| compound | symmetry | expt. | functional | cell volume per atom [Å3/atom] |
|---|---|---|---|---|
| MgCoNi2B2 | P6_222 | - | r²SCAN | 9.8 |
| chalcopyrite AgGaTe2 | - | volume 29.51 Å³/atom (diffraction) | PBE | 31.6 |
| Li3SbO4 | P-1 | Li3SbO4 (P2/c): volume 9.49 Å³/atom (293 K, diffraction) | r²SCAN | 9.4 |
| BeWO4 | F-43m | - | r²SCAN | 19.9 |
| Ac3NS3 | R3c | - | r²SCAN | 26.9 |
| Ba3As2S8 | P-3m1 | - | r2SCAN+rVV10 | 26.4 |
| Ce2B7C | P4bm | - | PBE | 10.2 |
| NiVN | P3m1 | - | r²SCAN | 9.5 |
| MnVO4 | Cmmm | - | r²SCAN | 9.5 |
| HfTa2Ir3Ge3 | Imm2 | - | PBE | 18.6 |
| K2Co3O5 | Pmmn | - | r2SCAN+U | 13.3 |
| ordered CoGa0.5Al0.5 | Fm-3m | - | r²SCAN | 11.5 |
| Ca6AgAl | Pmn2_1 | - | PBE | 34.7 |
| Na2S·5H2O | Cmcm | volume 9.79 Å³/atom (diffraction) | r2SCAN+rVV10 | 9.4 |
| Ti2Pd3 | Cmcm | volume 15.33 Å³/atom (diffraction) | PBE | 15.7 |
| KGaO2 | I-42d | KGaO2 (Pbca): volume 15.07 Å³/atom (diffraction) | r²SCAN | 15.1 |
| Nd2O2Se | P-3m1 | volume 19.12 Å³/atom (diffraction) | PBE | 19.8 |
| Mn3P2 | P4_2/mcm | - | r2SCAN+rVV10 | 17.8 |
| CuP2O6 | C2 | CuP2O6 (C2/c): volume 11.86 Å³/atom (diffraction) | r²SCAN | 12.8 |
| Ta5Si3N | P6_3/mcm | - | r²SCAN | 14.3 |
| Cu2MgS2 | Ibam | - | HSEsol | 17.7 |
| Ba5Bi3Br | P6_3/mcm | - | PBE | 41.5 |
| LaZr2F11 | Ibam | - | PBE0 | 15.8 |
| BaMgSi2O6 | P4/mmm | - | r2SCAN+U | 14.7 |